## tetragonal NiPt₅Fe₂ (space group No. 139), -2.4% biaxial strain in the (001) plane
r2SCAN meta-GGA results
density of states within about 0.2 eV of the Fermi energy: 0.668 states/eV per atom
spin polarisation of the electronic states near the Fermi level: -39.80 %
highest spin magnetic moment among all atomic sites: 3.504 μ_B
E(ε) − E(0): 17.10 meV atom⁻¹
⟨σ∥⟩ (tension positive): -8.497 GPa

## tetragonal MgSc₂SnN₄ (space group No. 121)
r²SCAN+D3(BJ) results
enthalpy of formation: -1.20 eV/atom

## ZrAuAg4 (space group P6/mmm)
r2SCAN meta-GGA results
theoretical density: 10.95 g/cm^3
average nearest-neighbour interatomic distance: 2.758 Å
lattice parameter along the a axis: 4.772 Å
c: 5.533 Å
mean distance d_avg of the 3 nearest atoms from the Ag site: 2.755 Å

## AgAuN4Te2 (space group P-1), +1.5% uniaxial strain along [010]
r²SCAN+D3(BJ) results
remark: doubtful: the cell isn't fully relaxed; without LO-TO splitting
highest-frequency Γ mode without LO–TO splitting: 2395 cm^-1

## cubic BaPt₄Ga (space group No. 216)
r²SCAN+SOC results
density of states within about 0.2 eV of the Fermi energy: 0.312 states/eV per atom

## rhombohedral GeSc₂Te₄ (space group No. 166), +0.5% biaxial strain in the (0001) plane
r²SCAN+rVV10 results
lattice parameter along the a axis: 4.172 Å
c: 40.79 Å
theoretical density: 5.452 g/cm^3
average nearest-neighbour interatomic distance: 2.892 Å
minimum first-shell distance around Te: 2.836 Å
longest Te bond length in the first coordination shell: 3.072 Å

## orthorhombic Al₅N₂P₃ (space group No. 44)
HSE06 hybrid DFT results
calculated energy gap: 0.69 eV

## tetragonal Nb₃Ru₄Ag (space group No. 139)
SevenNet-0 (machine-learned potential) results
remark: without LO-TO splitting
highest-frequency Γ mode without LO–TO splitting: 190 cm^-1

## monoclinic cobalt diarsenide
r2SCAN meta-GGA results
V/N: 15.3 Å³/atom
observed: volume 15.42 Å³/atom (diffraction)

## cubic PtAl₇ (space group No. 225)
GGA-PBEsol results
enthalpy of formation: -0.25 eV/atom

## orthorhombic ZnSn₃O₄ (space group No. 25)
DFT-LDA results
remark: doubtful: it includes the strain energy of another functional's geometry
enthalpy of formation: -1.48 eV/atom

## monoclinic Ag₂Pb₂S₃ (space group No. 12)
PET-OMAD-S (machine-learned potential) results
remark: without LO-TO splitting
highest-frequency Γ mode without LO–TO splitting: 272 cm^-1

## orthorhombic Pd₂CuSn (space group No. 69)
GGA-PBEsol results
V/N: 15.0 Å³/atom

## monoclinic ordered Sr₀.₅Ca₀.₅I₂ (space group No. 10)
SevenNet-0+D3(BJ) (machine-learned potential) results
V/N: 41.6 Å³/atom

## vacancy-ordered double perovskite Cs2PtCl6 (space group Fm-3m), at 1 GPa
PET-OMat-S (machine-learned potential) results
V/N: 30.1 Å³/atom
observed: Cs2PtCl6 (Fm-3m) at ambient pressure: volume 29.41 Å³/atom (diffraction)

## tetragonal Na₂HgSe₂ (space group No. 139), +0.8% biaxial strain in the (001) plane
HSE06 hybrid DFT results
calculated smallest valence-to-conduction band gap at the same k-point: 2.372 eV

## triclinic Mg₄Sn₃GeN₈ (space group No. 1)
r2SCAN meta-GGA results
mean bond length at the Sn site for 4-fold coordination: 2.064 Å

## α′-gallium(III) sulfide (space group No. 9), at 4 GPa
GGA-PBEsol results
softest optical mode frequency at q = 0 (negative if unstable): 66.37 cm^-1
direction-averaged optical dielectric constant: 6.846
mean long-wavelength refractive index: 2.616
observed: Ga2S3 (γ, F-43m) at ambient pressure: electronic permittivity 5.8 (298 K, infrared reflectivity)

## monoclinic TiZrSnS₆ (space group No. 8), -0.8% biaxial strain in the (001) plane
HSE06+D3(BJ) results
V/N: 20.4 Å³/atom

## rhombohedral BiFeO3 (space group R3c), -2% biaxial strain in the (10-10) plane
DSH results
calculated energy gap: 4.17 eV

## trigonal Y₃SbTe₂ (space group No. 164)
PET-OMat-S (machine-learned potential) results
elastic constant C44: 45.58 GPa
VRH Poisson's ratio: 0.317
longitudinal sound velocity vl (polycrystalline): 3.940 km/s
aggregate shear-wave velocity VS: 2.042 km/s
Debye temperature from elastic constants: 220.0 K

## CaZrO3 (space group R3c)
DFT-LDA results
calculated smallest valence-to-conduction band gap at the same k-point: 4.572 eV

## Ag2GaSn (space group P4/mmm)
GGA-PBEsol results
enthalpy of formation: 0.03 eV/atom

## monoclinic HgPbSn₂Te₄ (space group No. 10)
BEEF-vdW results
V/N: 33.8 Å³/atom

## ZnO (space group F-43m)
DFT-LDA results
K0: 163 GPa
observed: ZnO (P63mc): bulk modulus 139.4 GPa (adiabatic)

## trigonal Li₃CeBi₂ (space group No. 164)
DFT-LDA results
enthalpy of formation: -0.67 eV/atom

## hexagonal Zr₅CN₄ (space group No. 187), on the lattice of Nb5CN4
r2SCAN meta-GGA results
density of states within about 0.2 eV of the Fermi energy: 0.514 states/eV per atom

## tetragonal La₂CaAl (space group No. 99)
HSE06 hybrid DFT results
average Fermi velocity: 2.636 10⁵ m/s
Voigt–Reuss–Hill shear modulus: 20.97 GPa
polycrystalline Young's modulus (Hill): 50.89 GPa
elastic constant C11: 57.89 GPa
elastic constant C12: 9.37 GPa
elastic constant C13: 21.20 GPa

## hexagonal Rh₃Ga (space group No. 194)
DFT-LDA results
enthalpy of formation: -0.29 eV/atom

## tetragonal BaZn₃Ga (space group No. 107)
HSEsol results
V/N: 21.7 Å³/atom

## tetragonal yttrium oxytelluride (space group No. 139), on the lattice of La2O2Te
HSE06 hybrid DFT results
calculated energy gap: 1.54 eV

## Heusler TaNi₂Ga
GGA-PBEsol results
softest optical mode frequency at q = 0 (negative if unstable): 139.0 cm^-1